DFT results

When BaTiO3 (P4mm) is measured, the band gap is 3.2 eV. We ran DFT-HSE06 on tetragonal perovskite barium titanate and found that its computed band gap is 3.2 eV.
In experiments on BP (phase not stated), the static permittivity is 11 (zero frequency). We ran DFT-r2SCAN on wurtzite BP (P63mc) and found that its static dielectric constant is 9.
When a 2D slab of GeO (germanium monoxide) is calculated with DFT-r2SCAN, the VBM depth below vacuum is 6.1 eV.
In experiments on Co (Fm-3m), the volume is 11.17 Å³/atom (diffraction). We ran SevenNet-0 (machine-learned potential) on Co (Im-3m) and found that its volume is 11 Å³/atom.
We ran DFT (LDA) on NbWO5 (Amm2) (remark: doubtful: this method may have relaxed the cell to another structure than the given one) and found that its volume is 13 Å³/atom.
We ran PBE+D3(BJ) on Sn2Re2S7Se (P3m1) and found that its E_form is -0.2 eV per atom.
We ran SCAN on HfWN2 (P-6m2) (at 2 GPa) and found that its density of states N(E) averaged over approximately E_F ± 0.2 eV is 0.196 states/eV per atom and its mean Fermi speed is 2.903 10⁵ m/s.
We ran PBE+U on K3NaCo2F8 (P-3m1) and found that its volume is 17 Å³/atom.
We ran DFT-PBE on Ag5PS4I2 (Amm2) (remark: doubtful: it includes the strain energy of another functional's geometry) and found that its E_form is -0.2 eV per atom.
We ran SevenNet-l3i5 (machine-learned potential) on SnCd3S4 (Cmmm) and found that its volume is 22 Å³/atom.
In experiments on HfC (Fm-3m), the Poisson's ratio is 0.18 (298 K) and the Debye temperature is 461 K (NaCl type, 298 K, diffraction, X-ray Debye-Waller factors). When NaCl-type hafnium carbide is calculated with DFT-PBE, the Poisson's ratio ν_H in the Hill approximation is 0.194, the longitudinal wave speed c_L in a polycrystal is 6.216 km s⁻¹, the v_t (polycrystal) is 3.829 km s⁻¹ and the elastic Debye temperature θ_D is 541.3 K.
In the lab, unstrained TiO2 (anatase, I41/amd) shows a band gap of 3.2 eV (bulk value). We ran GW (G0W0 from PBEsol) on anatase (titanium dioxide) (+1.5% isotropic strain within the (001) plane) and found that its computed band gap is 3.5 eV.
We ran PET-OMat-S (machine-learned potential) on Hf6FeGa2 (P-62m) and found that its volume is 19 Å³/atom.
We ran DFT-r2SCAN on Si2GeO6 (C222) and found that its electron effective mass m* is 0.54 m₀.
We ran mBJ on chalcopyrite BeSiN2 (I-42d) (+1.6% uniaxial strain along [001]) and found that its electron effective mass m* is 0.41 m₀.
We ran revTPSS on MgCu4Sn (F-43m) and found that its density of states N(E) averaged over approximately E_F ± 0.2 eV is 0.155 states/eV per atom.
When BaSrHfTiO6 (Pmmm) ((100)-plane biaxial strain: +2%, cell clamped out of plane) is calculated with DFT-r2SCAN (remark: doubtful), the reciprocal of the direction-averaged inverse hole effective mass is 1.362 m₀.
We ran DFT-r2SCAN on Al2PN (R3m) (remark: doubtful: it includes the strain energy of another functional's geometry) and found that its E_form is -0.8 eV per atom.
We ran vdW-DF-cx on BiAsTe (P3m1) and found that its computed band gap is 0.0 eV.
When GeSi5C6 (P3m1) is calculated with PET-OMAD-S+D3(BJ) (machine-learned potential), the E_form is -0.2 eV per atom.
When InAl3As4 (Amm2) is calculated with DFT-r2SCAN, the computed lowest direct band-gap energy E_dir is 1.631 eV.
We ran DFT-PBE on NiAs-type molybdenum mononitride (+2.25% isotropic strain within the (0001) plane) and found that its density of states N(E) averaged over approximately E_F ± 0.2 eV is 0.499 states/eV per atom, its mean Fermi speed is 6.546 10⁵ m/s, its E(ε) − E(0) is 19.62 meV/atom and its mean in-plane stress σ_∥ (positive = tensile) is 13.14 GPa.
We ran r²SCAN+rVV10 on Sc2AlN3 (Immm) and found that its volume is 10 Å³/atom.
When ZrSnSe4 (P2/m) is calculated with PBE+D3(BJ), the theoretical density is 5.780 g/cm3, the average nearest-neighbor distance is 2.698 angstrom, the lattice parameter a is 5.975 angstrom, the b is 3.772 angstrom, the c lattice constant is 6.706 angstrom and the conventional unit cell angle β is 92.15 degrees.
Measurements on unstrained ZnS (β, zincblende, F-43m) find a band gap of 3.84 eV. We ran GLLB-SC on zinc-blende ZnS (F-43m) (+0.8% uniaxial strain along [111]) and found that its computed lowest direct band-gap energy E_dir is 3.690 eV.
We ran DFT-PBE on α-diplatinum silicide and found that its ρλ figure of merit for basal-plane transport is 17.58 10⁻¹⁶ Ω m² and its bulk resistivity × MFP, c direction is 6.525 10⁻¹⁶ Ω m².
We ran LAK on a 2D slab of InSe (indium monoselenide) and found that its electron affinity (EA) is 4.4 eV.
When Fe5CuSe6 (R-3) ((0001)-plane biaxial strain: +1.5%, cell clamped out of plane) is calculated with DFT-PBE, the average nearest-neighbor distance is 2.484 angstrom, the shortest bond length from Fe to its first coordination sphere is 2.417 angstrom and the d_max from Fe to its first coordination shell is 2.643 angstrom.
When a 2D slab of CoBrCl (strained +1.5% along both in-plane axes) is calculated with DFT-r2SCAN, the lowest zone-centre optic mode frequency (negative when imaginary) is 79.66 cm⁻¹.
When GeSi5N8 (Pm) (+2% strain applied along the [010] axis) is calculated with HSE06@PBE, the computed band gap is 5.2 eV.
We ran SevenNet-0 (machine-learned potential) on Sb2Sn2O7 (Fd-3m) and found that its volume is 14 Å³/atom.
When CsCl-type PdIn is calculated with DFT-PBE, the bulk modulus is 112 GPa.